First-principles data

[vdW-DF2] CdZn2S3 in R3m, (11-20) surface, 7.8 Å film (remark: doubtful: it includes the strain energy of another functional's geometry): surface formation energy = 0.40 J/m²
[DFT-PBEsol] Ba2N in R-3m, (11-20) surface, film 3.9 angstroms in thickness: N(E) within ~0.2 eV of E_F = 0.471 states/eV per atom
[DFT-PBEsol] CaAg2In in Fm-3m: formation enthalpy = -0.31 eV per atom
[DFT-HSE06] FePTe in P21/c: theoretical E_gap = 1.73 eV
[DFT-HSE06] Mn2AlSi in I4/mmm, (100) surface, film 3.7 angstroms in thickness (remark: doubtful: it includes the strain energy of another functional's geometry): surface formation energy = 0.89 J/m²
[r2SCAN+D3(BJ)] Rh2O3(II)-type Al2O3, O-site Br (site 1 of 2), 1 out of 24: M_tot per cell = 1 μB, largest local magnetic moment (spin contribution) = 0.096 μB
[DFT-r2SCAN] Si2N2O in Cmc21, W substituting for Si, 1 in 24 (remark: doubtful: two programs disagree under PBEsol): largest local magnetic moment (spin contribution) = 0.880 μB
[DD-r2SCANH] CoPSe in P213, neutral Se vacancy, 48-atom cell: theoretical largest gap near E_F = 0.776 eV, theoretical HOMO-LUMO energy gap ΔE_HL = 0.776 eV
[DFT-HSE06] Al2MnWO8 in Cmmm (remark: doubtful: it includes the strain energy of another functional's geometry): formation enthalpy = -2.37 eV per atom
[DFT-PBEsol] CuIn3 in P21/m, (110) surface, film 10.6 angstroms in thickness (remark: doubtful): N(E) within ~0.2 eV of E_F = 0.394 states/eV per atom
[DFT-PBEsol] ordered Ta0.25Nb0.75Ni2Cu in Fmm2: theoretical E_gap = 0.00 eV
[BEEF-vdW] V3Cr2 in I4/mmm, (001) surface, film 21.8 angstroms in thickness: electron work function = 4.09 eV
[DFT-HSE06] ordered Hf2.5Zr0.5CP in Amm2 (remark: doubtful: it includes the strain energy of another functional's geometry): formation enthalpy = -1.15 eV per atom
[DFT-HSE06] Rb2CdSnTe4 in I-42m, (100) surface, film 4.4 angstroms in thickness: theoretical E_gap = 2.35 eV
[r2SCAN+rVV10] La2CoMnO6 in R-3, In substituting for Mn, 1 in 4: N(E) within ~0.4 eV of E_F = 0.188 states/eV per atom, spin polarization P close to the Fermi level = -83.31 %, M_tot per cell = 22 μB, largest local magnetic moment (spin contribution) = 2.808 μB
[DFT-r2SCAN] rock-salt FeO: N(E) within ~0.4 eV of E_F = 0.648 states/eV per atom, spin polarization P close to the Fermi level = -99.68 %, largest local magnetic moment (spin contribution) = 3.622 μB [experiment: ordered moment = 4.03 μB (for Fe, for the composition Fe₀.₉₉O, at 8 K, by neutron diffraction, on a powder)]
[DFT-r2SCAN] CrAuF6 in R-3, neutral vacancy on the Cr sublattice, 32-atom supercell: largest local magnetic moment (spin contribution) = 1.861 μB
[DFT-PBEsol] Ba4SrCaO6 in C2/m (remark: doubtful): directional harmonic mean hole mass ⟨1/m_h*⟩⁻¹ = 0.912 m_e
[DFT-PBEsol] TlCdBr3 in Pnma, (001) surface, 15.2 Å film: electron affinity (EA) = 3.41 eV
[DFT-r2SCAN] La2Ni3Si2, slab cut parallel to the (001) plane, film thickness ~12 Å, plane indexed on the ordered lattice, Pd replacing the outermost Ni atoms: N(E) within ~0.2 eV of E_F = 0.598 states/eV per atom
[DFT-PBEsol] Pd4CuNiIn6 in I4/mmm: formation enthalpy = -0.36 eV per atom
[DFT-PBEsol] V7W6 in R-3m, (10-11) surface, 8.4 Å film: surface formation energy = 3.26 J/m²
[r2SCAN+SOC] V5Ga3 in I-4m2, (100) surface, film 7.3 angstroms in thickness: electron work function = 4.44 eV
[DFT (LDA)] Fe3H4O2F8 in C2/m (remark: not the ground state): N(E) within ~0.4 eV of E_F = 0.447 states/eV per atom, spin polarization P close to the Fermi level = -93.78 %, largest local magnetic moment (spin contribution) = 4.036 μB
[WC] Sc3Zn4Si2 in P-62m: average volume per atom = 15.9 Å^3/atom
[PET-OMat-S (machine-learned potential)] Cu2ZnSnS4 in I-42m, P substituting for Sn, 1 in 4: substitutional energy = 1.67 eV
[rVV10] In3Se4 in R-3m, Se-site P (3-fold site), 1 out of 16: N(E) within ~0.4 eV of E_F = 0.171 states/eV per atom
[DFT (LDA)] Ca4Pt2Pd, slab cut parallel to the (0001) plane, film thickness ~8 Å, plane indexed on the ordered lattice, Sr replacing the outermost Ca atoms (remark: doubtful): electron work function = 2.49 eV
[HSE12s] Nb48Te15Br in Pm-3: N(E) within ~0.4 eV of E_F = 0.461 states/eV per atom
[DFT-PBEsol] TaNb5C6 in R32, B substituting for C (site 3 of 3), 1 in 12: N(E) within ~0.4 eV of E_F = 0.416 states/eV per atom
[mBEEF] HfRuSi in Pnma (remark: doubtful: it includes the strain energy of another functional's geometry): formation enthalpy = -0.92 eV per atom
[HSE06+D3] Ag2HfCl6 in P-31m, free-standing 2D crystal, 1L: theoretical E_gap = 4.13 eV